Calculated properties

orthorhombic aluminium molybdate; r²SCAN; net spin moment 0.0 μ_B/atom
HfGeTe [P4/nmm]; GGA-PBEsol; mean atomic volume 21 Å³ per atom; vs experimental value: volume = 21.22 Å³/atom (diffraction)
FeCo4Ge [Cmme]; r²SCAN; crystal density 8.79 g/cc; energy relative to competing phases 84 meV per atom; cohesive energy of the solid 4.63 eV per atom; N(E$_{F}$) 0.63 per eV per atom
CaZn(NH$_{2}$)$_{2}$F$_{2}$ [Cmcm]; HSE; ΔH$_{f}$ -1.4 eV per atom
Sr$_{2}$CoSb$_{2}$ [I$\bar{4}$2d]; r2SCAN+rVV10; mean atomic volume 30 Å³ per atom
Sr$_{4}$As$_{2}$O [P4/nmm]; G0W0 from r2SCAN (with r2SCAN's spin-orbit coupling added); calculated smallest direct gap from G0W0 with spin-orbit coupling 1.97 eV; calculated ΔE$_{g}$ (direct minus fundamental, SOC-corrected G0W0) 0.10 eV
KLaZr$_{7}$O$_{16}$ [R3], He$_{\mathrm{i}}$ defect; r²SCAN; net cell magnetic moment change ΔM for one added He atom 0.00 μB
NdCoSi [P4/nmm]; r2SCAN+rVV10, with faces that a learned potential relaxed and DFT didn't; energy of formation of a 5 nm nanocrystal based on surface slabs optimised with an ML potential instead of DFT -0.455 eV per atom